First-principles data

| Compound | Space group | System | observed | Theory | Result |
|---|---|---|---|---|---|
| Mg5S4Te | R3m | - | - | PET-MAD-S 1.6 (machine-learned potential) | G_H 19.44 GPa; Hill-averaged Young's modulus 51.89 GPa; single-crystal elastic constant C11 84.26 GPa; single-crystal elastic constant C12 37.97 GPa; single-crystal elastic constant C13 34.14 GPa; single-crystal elastic constant C33 89.34 GPa |
| Al3GaH12 | R-3m | - | - | LDA | G_H 32.60 GPa; Hill-averaged Young's modulus 74.55 GPa; single-crystal elastic constant C11 79.88 GPa; single-crystal elastic constant C12 13.05 GPa; single-crystal elastic constant C13 9.90 GPa |
| antiperovskite BiCa3N | - | - | - | PBEsol | G_H 50.81 GPa; Hill-averaged Young's modulus 118.4 GPa; single-crystal elastic constant C11 125.7 GPa; single-crystal elastic constant C12 25.61 GPa; single-crystal elastic constant C44 51.33 GPa |
| Al2Cu2Co | R3m | - | - | PET-OMat-S (machine-learned potential) | G_H 48.66 GPa; Hill-averaged Young's modulus 128.7 GPa; single-crystal elastic constant C11 173.9 GPa; single-crystal elastic constant C12 97.75 GPa; single-crystal elastic constant C13 77.30 GPa; single-crystal elastic constant C33 234.6 GPa |
| Sn | Fd-3m | at 8 GPa | Sn (Fd-3m) at ambient pressure: C12 = 29.3 GPa (inelastic neutron scattering); Sn (body-centred tetragonal, I41/amd) at ambient pressure: shear modulus = 19 GPa; Sn (cubic, Fd-3m) at ambient pressure: C11 = 69 GPa (single crystal); Sn (gray tin, Fd-3m) at ambient pressure: C44 = 36.2 GPa (300 K); Sn (tetragonal (white tin), I41/amd) at ambient pressure: Young's modulus = 53 GPa | PET-MAD-S 1.6 (machine-learned potential) | G_H 11.65 GPa; Hill-averaged Young's modulus 33.28 GPa; single-crystal elastic constant C11 84.96 GPa; single-crystal elastic constant C12 73.10 GPa; single-crystal elastic constant C44 18.27 GPa |
| Ru2IrNi | P3m1 | - | - | PET-OMat-S (machine-learned potential) | G_H 131.2 GPa; Hill-averaged Young's modulus 339.1 GPa; single-crystal elastic constant C11 482.3 GPa; single-crystal elastic constant C12 172.0 GPa; single-crystal elastic constant C13 163.4 GPa; single-crystal elastic constant C33 490.7 GPa |
| TaTe4 | P4/mcc | - | - | PBE | G_H 20.12 GPa; Hill-averaged Young's modulus 50.15 GPa; single-crystal elastic constant C11 71.20 GPa; single-crystal elastic constant C12 16.34 GPa; single-crystal elastic constant C13 8.81 GPa; single-crystal elastic constant C33 86.25 GPa |
| InCuAg2 | Pmn2_1 | - | - | PET-OMAD-S (machine-learned potential) | G_H 25.54 GPa; Hill-averaged Young's modulus 70.74 GPa; ν (Hill average) 0.385; longitudinal acoustic velocity (polycrystalline average) 3.691 km s⁻¹; shear sound speed (polycrystalline) 1.597 km s⁻¹; θ_D from elastic constants 211.7 K |